| Crystal | Symmetry | Case | Functional | Result | lab value |
|---|---|---|---|---|---|
| NbTaSc2Se6 | R3 | 1 GPa | PBE | calculated E_g 0.00 eV | - |
| BP | - | freestanding sheet | PBE | average nearest-neighbour interatomic distance 1.857 angstrom; separation of the outermost nuclei along the surface normal 0.000 angstrom; a 3.216 angstrom; mean bond length between the P site and its 3 nearest neighbours 1.857 angstrom | - |
| V2Nb2TaN5 | R3m | - | PBE | a 3.043 angstrom; lattice parameter c 37.37 angstrom; volumetric mass density 8.953 g/cm3; average nearest-neighbour interatomic distance 2.138 angstrom; smallest first-neighbour distance of tantalum 2.171 angstrom; longest Ta–neighbour distance in the first coordination sphere 2.174 angstrom | - |
| matlockite-type BaFBr | P4/nmm | - | GW (G₀W₀@PBE) | calculated minimum direct energy gap 7.288 eV | band gap 8.3 eV (excitation spectrum threshold) |